Calculations on CoNiGe4 (R-3m, no. 166) with SevenNet-l3i5 (machine-learned potential) yield a C44 of 18.06 GPa.

With MACE-MPA-0 (machine-learned potential), we obtain for BaPbNb2O6 (P4/mmm, no. 123) a cell volume per atom of 14.2 Å3/atom.

With LDA, we obtain for GeGaSbS4 (I-4m2, no. 119) a heat of formation of -0.33 eV per atom.

Calculations on PtNiGe2 (P2_1/m, no. 11) (+0.5% equibiaxial strain in (001)) with PBE yield a cell length a of 5.548 Å, a unit-cell edge length b of 3.661 Å, a lattice constant c of 6.074 Å, a mass per unit volume of 10.74 g/cm³, a ⟨dNN⟩ of 2.424 Å and a shortest Ge nearest-neighbour distance of 2.360 Å.

With PBEsol, we obtain for ordered Hf0.25Zr0.25Ti0.5S2 (Pm, no. 6) (under biaxial strain of -3.6% in the (001) plane, other dimensions fixed) a ⟨dNN⟩ of 2.426 Å, a shortest S nearest-neighbour distance of 2.362 Å and a maximum distance from S to its first-shell neighbors of 2.778 Å.

When KI (B1, Fm-3m) is measured, the density is 3.13 g/cm³. Calculations on potassium iodide (KI) (Pm-3m, no. 221) with PBE yield a mass per unit volume of 3.362 g/cm³, a ⟨dNN⟩ of 3.762 Å, a cell length a of 4.345 Å and an average of the 8 shortest interatomic distances from the K site of 3.762 Å.

With PBE+D3(BJ), we obtain for CaPbPI (Pmm2, no. 25) (remark: without LO-TO splitting) a maximum zone-center phonon frequency (no LO-TO splitting) of 291 1/cm.

With TPSS, we obtain for ordered Sn0.125Ge0.875 (Cm, no. 8) (shear strain of +4.5% between the [010] and [100] directions) a density of states within about 0.2 eV of the Fermi energy of 0.042 states/eV per atom, an elastic strain energy of 5.221 meV per atom and a tangential stress of 1.465 GPa.

Calculations on ordered In0.5Al1.5O3 (R-3, no. 148) with PBE yield a mass per unit volume of 4.935 g/cm³, a ⟨dNN⟩ of 1.914 Å, a cell length a of 5.002 Å, a lattice constant c of 27.18 Å and an average of the 6 shortest interatomic distances from the Al site of 1.965 Å.

In experiments on SiC (P63mc), a = 3.079, c = 10.073 Å (4H) and the density is 3.211 g/cm³ (4H). Calculations on 4H-carborundum with PBEsol yield a cell length a of 3.078 Å, a lattice constant c of 10.08 Å, a mass per unit volume of 3.221 g/cm³, a ⟨dNN⟩ of 1.885 Å, a shortest Si nearest-neighbour distance of 1.883 Å and a maximum distance from Si to its first-shell neighbors of 1.895 Å.

With rev-vdW-DF2, we obtain for IrCo7 (Fmmm, no. 69) a total magnetic moment per atom of 1.39 μ_B/atom.

With PBE+D4, we obtain for bismuth antimonide (BiSb) (F-43m, no. 216) a density of states within about 0.2 eV of the Fermi energy of 0.493 states/eV per atom, an average electron speed at the Fermi level of 5.576 10⁵ m/s and an energy per atom referenced to the P2/m structure of 359.1 meV per atom.

With PBEsol, we obtain for Pb3SeTe2 (I4/mmm, no. 139) a cell volume per atom of 31.8 Å3/atom.

Calculations on ordered CsTa0.5Nb0.5O3 (P4/mmm, no. 123) with r2SCAN+rVV10 (remark: doubtful) yield an orientationally averaged effective hole mass (harmonic average) of 0.599 m_e.

With PET-MAD-S 1.6 (machine-learned potential), we obtain for SnSi3CGe3 (Cm, no. 8) a heat of formation of 0.18 eV per atom.

Calculations on BaSrAl8 (Cmmm) (+1.6% uniaxial strain along [100]) with PBE yield a cell volume per atom of 23.3 Å3/atom.

With MACE-MPA-0+D3(BJ) (machine-learned potential), we obtain for InAl2As3 (C222, no. 21) a heat of formation of -0.33 eV per atom.

With optB88-vdW, we obtain for VSnSe2S2 (P3m1, no. 156) (ε_[1-100] = -1.5%, uniaxial) a total magnetic moment per atom of 0.17 μ_B/atom.

Calculations on CuPt-ordered InP0.5As0.5 with WC yield a computed VBM–CBM gap of 0.00 eV.

With SCAN, we obtain for ScVPSb (P6_3mc, no. 186) (under 5 GPa pressure) (remark: doubtful) a density of states within about 0.2 eV of the Fermi energy of 0.265 states/eV per atom.

Experiment gives BaIrO3 (Pm-3m) a = 4.101 Å (diffraction). Experiment gives BaIrO3 (9R, C2/m) a density of 8.84 g/cm³ (crystallographic density). With PBE, we obtain for BaIrO3 (Pm-3m) a mass per unit volume of 9.224 g/cm³, a ⟨dNN⟩ of 2.210 Å, a cell length a of 4.081 Å and an average of the 6 shortest interatomic distances from the Ir site of 2.040 Å.

With PBEsol, we obtain for PbSnTe2 (Pmm2, no. 25) a computed VBM–CBM gap of 0.00 eV.

Calculations on BaSrZr2O6 (Amm2) (+3% biaxial strain in the (010) plane) with PBE yield a cell volume per atom of 15.5 Å3/atom.

Calculations on ordered Ta0.5Nb0.5C (Pmm2, no. 25) with PBE yield a density of states within about 0.2 eV of the Fermi energy of 0.839 states/eV per atom and an average electron speed at the Fermi level of 3.411 10⁵ m/s.

Calculations on Nb2CN (P-3m1) (-1% biaxial strain in the (0001) plane) with PBEsol yield a cell volume per atom of 10.5 Å3/atom.

With PBE, we obtain for HfNbZrTiO8 (I-4) (+3.6% biaxial strain in the (001) plane) a cell length a of 5.221 Å, a lattice constant c of 10.27 Å, a mass per unit volume of 6.392 g/cm³, a ⟨dNN⟩ of 1.988 Å, a shortest O nearest-neighbour distance of 1.934 Å and a maximum distance from O to its first-shell neighbors of 2.266 Å.

Calculations on ordered InGa0.5Al0.5O3 (R3, no. 146) with r2SCAN yield an orientationally averaged effective hole mass (harmonic average) of 1.950 m_e.

Calculations on FeCo2Cu (P4/mmm, no. 123) with EAM (force field) (remark: without LO-TO splitting) yield a maximum zone-center phonon frequency (no LO-TO splitting) of 299 1/cm.

With PET-MAD-S 1.6 (machine-learned potential), we obtain for ScNbH2 (Pmmm, no. 47) (+2.4% equibiaxial strain in (100)) a cell volume per atom of 12.1 Å3/atom.

Calculations on Nb2TiRuO8 (P2/m, no. 10) with PBE yield a density of states within about 0.4 eV of the Fermi energy of 0.372 states/eV per atom, a spin polarization near EF of -17.83 % and a maximum local spin moment of 0.463 μ_B.

Calculations on Ti3VSi2Ge2 (Pmmm, no. 47) with r2SCAN yield a cell volume per atom of 14.8 Å3/atom.

With PET-OMat-S (machine-learned potential), we obtain for Cd2SbCl (R-3m, no. 166) a lowest q = 0 optical phonon frequency ν_opt (minus sign if imaginary) of -55.16 1/cm.